First-principles data

tetragonal VPbO3, +2.25% biaxial strain in the (001) plane / PW91 / calculated band gap 0.42 eV
tetragonal SiGe3 (space group P-4m2, tetragonal), +2.4% biaxial strain in the (001) plane / GFN1-xTB (tight binding) (remark: doubtful: the gap is so narrow that the bands may be crossed or inverted) / calculated band gap 0.13 eV
Rb3K3Au2O2 (space group P-4m2), -2.4% uniaxial strain along [110] / revPBE+D3(BJ) / calculated band gap 0.23 eV
Pb3Se2Te (space group C2/m) / DFT-LDA (remark: doubtful: the gap is so narrow that the bands may be crossed or inverted) / calculated band gap 0.14 eV
tetragonal magnesium zinc oxide (MgZnO2) (space group P4/mmm, tetragonal), +1.5% biaxial strain in the (001) plane / GW (G₀W₀@PBE) / calculated band gap 2.96 eV; vs experiment: Mg0.5Zn0.5O (alloy): band gap 4.5 eV (film)
SrHg2Si2 (space group I4/mmm) / GGA-PBE / calculated band gap 0.00 eV
rhombohedral titanium iron oxide (TiFeO3) (space group R3m, rhombohedral) / vdW-DF-C09 (remark: doubtful: the gap is so narrow that the bands may be crossed or inverted) / calculated band gap 0.09 eV
monoclinic Bi2CSe (space group Cm, monoclinic) / AM05 / calculated band gap 0.00 eV
2H-SiGe / GFN1-xTB (tight binding) / calculated band gap 0.46 eV; vs experiment: Si0.5Ge0.5 (alloy, amorphous): optical gap 1.43 eV (film, hydrogenated a-Si,Ge:H, about 50 at.% Ge, magnetron sputtered, Tauc plot)
trigonal HfSeS (space group P-3m1, trigonal), +3% biaxial strain in the (0001) plane, other dimensions held / DFT-LDA / calculated band gap 0.36 eV
hexagonal tungsten molybdenum telluride (W3MoTe8) (space group P-6m2, hexagonal) / PBE0@PBE / calculated band gap 1.89 eV
hexagonal indium gallium telluride (InGaTe2) (space group P-6m2, hexagonal) / HSE06@PBE / calculated band gap 0.75 eV
Si2GeO6 (space group C222), -3% biaxial strain in the (100) plane / PBE0@PBE / calculated band gap 7.24 eV
chromium molybdenum oxide (CrMoO6), two-dimensional (2D) nanosheet / r2SCAN+SOC / calculated band gap 1.56 eV
tetragonal sodium lithium bromide (Na4LiBr5) (space group I4/mmm, tetragonal), +0.5% uniaxial strain along [001] / HSEsol / calculated band gap 5.12 eV
AgNbO3 (space group C2/c) / r²SCAN / calculated band gap 2.57 eV; vs experiment: AgNbO3 (Pbcm): optical gap 2.8 eV (roughly, at an unstated temperature, by optical absorption, on a polycrystal)
orthorhombic lutetium yttrium gallium oxide (LuYGa2O6) (space group Imm2, orthorhombic), on the lattice of LuYAl2O6 / GGA-PBEsol / calculated band gap 4.48 eV
LaYH6O6 (space group P-6), -1.2% biaxial strain in the (0001) plane / MS2 / calculated band gap 4.09 eV
monoclinic gallium aluminum oxide (Ga3AlO6) (space group Cm, monoclinic), +2.25% shear strain between [100] and [010] / PBE+D3 / calculated band gap 2.64 eV; vs experiment: Al0.5Ga1.5O3 (alloy, monoclinic beta, C2/m): band gap 5.15 eV (film, XPS energy loss onset)
SnO (space group Pmn21) / vdW-DF-cx (remark: doubtful: it relaxed to a cell whose proportions differ from the given one's by over 8%) / calculated band gap 1.22 eV; vs experiment: SnO (P4/nmm): band gap 0.7 eV
rock-salt LiF / PBEsol0 / calculated band gap 12.10 eV; vs experiment: band gap 14.2 eV (single crystal, direct)
monoclinic GeSi2N4 (space group Pm, monoclinic), +1.2% biaxial strain in the (100) plane / PBE0@PBE / calculated band gap 5.54 eV
rhombohedral Sn2RbP3O12 (space group R-3, rhombohedral), +1.6% uniaxial strain along [0001], other dimensions held / DFT-LDA / calculated band gap 3.33 eV
orthorhombic intermetallic FePd2Pt (space group Pmmm, orthorhombic), on the lattice of FeCo2Pt / GGA-PBEsol / calculated band gap 0.00 eV
rhombohedral GaInPSb (space group R3m, rhombohedral) / GGA-PBEsol / calculated band gap 0.00 eV
hexagonal intermetallic LaGdRu6Sn4 (space group P6/mmm, hexagonal) / GGA-PBEsol / calculated band gap 0.00 eV
monoclinic Ge3SiO8 (space group P2/m, monoclinic), at 10 GPa / vdW-DF-C09 / calculated band gap 2.53 eV
matlockite (PbFCl), -1.5% biaxial strain in the (001) plane / HSE / calculated band gap 4.46 eV; vs experiment: unstrained PbFCl (P4/nmm): band gap 5.2 eV (single crystal, reflection spectroscopy)
rhombohedral scandium oxide (Sc2O3) (space group R-3c, rhombohedral), -1% uniaxial strain along [1-100] / rev-vdW-DF2 / calculated band gap 4.19 eV; vs experiment: unstrained Sc2O3 (Ia-3): band gap 6.0 eV (approximate)
pyrargyrite (Ag3SbS3) (space group R3c), at 0.5 GPa / GGA-PBE / calculated band gap 0.86 eV; vs experiment: Ag3SbS3 (pyrargite, R3c) at ambient pressure: optical gap 1.93 eV (single crystal, 300 K, absorption edge)
tetragonal magnesium lead oxide (MgPb2O3) (space group P4mm, tetragonal) / HSE06@PBE / calculated band gap 2.66 eV
Mg2SiMoO7 (space group Cm) / HSE / calculated band gap 3.97 eV